Simulation summary

According to DFT (PBEsol), TaNbC2 (P-6m2) has an atomic volume of 11.3 A^3/atom.

According to rev-vdW-DF2, Pt₂MoTaSe₈ (P6̄m2) ([11̄00] axis strained uniaxially by -0.8%) has an atomic volume of 21.1 A^3/atom.

According to non-SCC DFTB (tight binding), orthorhombic tridymite (SiO2) (C2221) (-1% uniaxial strain along [001]) has an atomic volume of 13.7 A^3/atom. When unstrained SiO2 (C2221) is measured, the volume is 15.08 Å³/atom (diffraction).

At the DFT-LDA level, cesium calcium hydride (Pm3̄m) ((111) biaxial strain, ε = +1%) shows an atomic volume of 18.1 A^3/atom.

At the PBE+D3(BJ) level, Zn₂SSe (P4̄m2) ((110) biaxial strain, ε = +1.5%) shows an atomic volume of 21.2 A^3/atom.

According to DFT (PBEsol), Ba₂SiGeF₁₂ (C2/m) has an atomic volume of 13.4 A^3/atom.

At the DFT-LDA level, Sn₈Pb₂Se₅Te₅ (Cm) shows an atomic volume of 28.6 A^3/atom.

At the DFT (PBE) level, Sn₂CdMgSe₄ (Cmmm) ([001] axis strained uniaxially by -1.6%) shows an atomic volume of 25.0 A^3/atom.

According to PBE+U, TiMnLi₂F₈ (I4̄) has an atomic volume of 10.8 A^3/atom.

At the SCAN level, wurtzite gallium arsenide (P6₃mc) shows an atomic volume of 22.8 A^3/atom. In the lab, GaAs (F-43m) shows a volume of 22.59 Å³/atom (diffraction).

According to PET-MAD-S 1.6 (machine-learned potential), SnMgGe₂N₄ (Cm) (P = 20 GPa) has an atomic volume of 11.7 A^3/atom.

At the MACE-MPA-0 (machine-learned potential) level, aluminum antimonide (F4̄3m) shows an atomic volume of 29.9 A^3/atom. In the lab, it shows a volume of 28.86 Å³/atom (diffraction).

According to SevenNet-l3i5 (machine-learned potential), HfCrF₆ (Fm3̄m) has an atomic volume of 17.6 A^3/atom.

According to SevenNet-l3i5 (machine-learned potential), Ti₆ZrN₇ (C2/m) has an atomic volume of 10.0 A^3/atom.

According to PBE+D3(BJ), antimony selenide (Pnma) ([010] axis strained uniaxially by +3%) has an atomic volume of 26.6 A^3/atom. As measured, unstrained Sb2Se3 (Pnma) has a volume of 27.09 Å³/atom (diffraction).

According to PET-OMat-S (machine-learned potential), Fe6PtNi5 (P4/mmm) has an atomic volume of 11.7 A^3/atom.

According to CHGNet 0.3.0+D3(BJ) (machine-learned potential), ZrHfSiO6 (P2) (+3% uniaxial strain along [010]) has an atomic volume of 20.8 A^3/atom.

At the r2SCAN meta-GGA level, Cu₅Pt (C2/m) ([001] axis strained uniaxially by +1%) shows an atomic volume of 12.3 A^3/atom.

According to DFT (PBE), Al₂NiTa (Fm3̄m) has an atomic volume of 14.7 A^3/atom.

At the MACE-MPA-0 (machine-learned potential) level, RuZrPb₂O₆ (P4/mmm) shows an atomic volume of 14.0 A^3/atom.

According to DFT (PBE), AlAgRuTa (F4̄3m) has an atomic volume of 16.0 A^3/atom.

According to PBE+D3(BJ), MgHgS₂ (P3m1) has an atomic volume of 24.0 A^3/atom.

At the DFT (PBEsol) level, WSnO₅ (Pm) ([001] axis strained uniaxially by +3.6%) shows an atomic volume of 14.0 A^3/atom.

At the DFT-LDA level, WTiN₂ (P6̄m2) (P6̄m2-ordered, unlike-pair fraction 8%) shows an atomic volume of 9.6 A^3/atom.

At the DFT (PBE) level, lithium manganese arsenate (I4̄) ([001] axis strained uniaxially by +1.6%) shows an atomic volume of 14.1 A^3/atom.

At the GFN1-xTB (tight binding) level, CuPt-ordered Ga₂PAs ([112̄0] axis strained uniaxially by +1%) shows an atomic volume of 23.3 A^3/atom.

At the DFT (PBE) level, Ni₇FeMn₆ (P4/mmm) ((001) biaxial strain, ε = -4.5%) shows an atomic volume of 12.3 A^3/atom.

At the DFT (PBEsol) level, Nb₃Ta₃Ge₂ (R32) ([0001] axis strained uniaxially by -0.75%) shows an atomic volume of 16.6 A^3/atom.

According to MEAM (force field), MnFeNi (Cm) (-0.75% uniaxial strain along [010]) has an atomic volume of 11.7 A^3/atom.

According to Stillinger-Weber (force field), Zn₂CdS₃ (R3) ((0001) biaxial strain, ε = +2%) has an atomic volume of 22.0 A^3/atom.

At the DFT (PBEsol) level, AlFe₂W (Fm3̄m) (remark: not the ground state) shows an atomic volume of 12.2 A^3/atom.

According to PBEsol+D3, Al₃GaN₄ (P4̄m2) (P = 15 GPa) has an atomic volume of 10.1 A^3/atom.